Simulation summary

RuCrCoGa in F-43m; r2SCAN+rVV10; net spin moment 0.54 μB/atom
TiKTe2 in No. 160, on the lattice of KZrTe2; r2SCAN; DOS spin polarization near E_F 100 %; highest spin magnetic moment among all atomic sites 1.036 μ_B
Cr3Ta4C7 in No. 146, spins parallel; rMS-RPBEl; density of states within about 0.4 eV of the Fermi energy 0.337 states/eV per atom; DOS spin polarization near E_F 25.72 %; highest spin magnetic moment among all atomic sites 2.264 μ_B
Co2Ni3Mo in No. 187; vdW-DF-C09; net spin moment 0.76 μB/atom
ordered Cs0.5K2.5P in No. 156, on the lattice of RbK5P2; r2SCAN; calculated direct band gap 0.737 eV
Cd2SeO in P-4m2; r2SCAN; volume per atom 21.2 Å³/atom
HfZrMg2N4 in No. 10; PET-OMat-S (machine-learned potential); formation energy per atom -1.48 eV atom⁻¹
CaCu3Te4 in No. 215; r2SCAN; ρ 5.873 g/cc; mean NN distance 2.722 Å; lattice parameter a 5.940 Å; ⟨d_NN⟩ (Ca site, 10-fold coordination) 2.940 Å
ZnFeSr2O6 in No. 225, at 9 GPa; HSE06; net spin moment 0.40 μB/atom
TaKF6 in No. 166; r2SCAN (remark: doubtful); harmonic average of the effective mass of holes over crystal directions 4.831 m0
SnGeBi4Te8 in Cm, +1.5% uniaxial strain along [010]; MACE-MPA-0+D3(BJ) (machine-learned potential); energy difference ΔE with respect to the unstrained lattice 0.791 meV/atom; σ (uniaxial, tension positive) 0.518 GPa
PbSi4O9 in P-6c2; r2SCAN; elastic stiffness coefficient c13 103.9 GPa; elastic stiffness coefficient c33 325.1 GPa; elastic stiffness coefficient c44 41.04 GPa; ν_VRH 0.319; aggregate compressional wave velocity V_P 7.146 km s⁻¹; transverse wave speed c_T in a polycrystalline solid 3.684 km s⁻¹
FeCoCaGe2 in No. 119; r2SCAN (remark: doubtful); formation energy per atom -0.32 eV atom⁻¹
C2N2S3 in No. 62, at 8 GPa; HSE06+D3; volume per atom 14.5 Å³/atom; vs measured: C2N2S3 (Pnma) at ambient pressure: volume 20.20 Å³/atom (diffraction)
Pt2VSe3Te3 in No. 8; MS1; net spin moment 0.20 μB/atom
Ni9PdCo2 in No. 123; EAM (force field); elastic stiffness coefficient c44 107.2 GPa; ν_VRH 0.316; aggregate compressional wave velocity V_P 5.434 km s⁻¹; transverse wave speed c_T in a polycrystalline solid 2.816 km s⁻¹; elastic Debye temperature θ_D 418.1 K